ZnTe, at 0.5 GPa by LAK -> calculated smallest direct gap 1.821 eV [experiment: ZnTe (F-43m) at ambient pressure: band gap = 2.26 eV]
Sc2BGe2 (space group I4/mmm) by PBEsol (remark: without LO-TO splitting) -> highest zone-center phonon frequency 818 cm⁻¹
ordered In<sub>0.5</sub>Al<sub>0.5</sub>N (space group Pmc2<sub>1</sub>) by PET-OMat-S (machine-learned potential) -> volume 13 Å³ per atom
B<sub>2</sub>AsN (space group P-4m2) by PBE -> formation energy 0.1 eV per atom
rock-salt CaSe by HSE06 -> calculated band gap 3.0 eV [experiment: band gap = 3.85 eV (NaCl structure, 2 K, indirect, X-Gamma)]
VTaGe (space group P3m1) by PBEsol -> lowest optical phonon at the zone centre (negative if imaginary) 121.4 cm⁻¹
rock-salt ScS (space group Fm-3m), at 2.5 GPa by PBEsol -> bulk modulus 121 GPa
Al<sub>2</sub>InSb<sub>3</sub> (space group I-4m2) by PET-OMAD-S (machine-learned potential) -> mean lattice thermal conductivity at 300 K 12.75 W/(m K), lattice thermal conductivity across the c axis at 300 K 14.29 W/(m K), mean lattice thermal conductivity at 300 K with a single isotope of each element 12.85 W/(m K)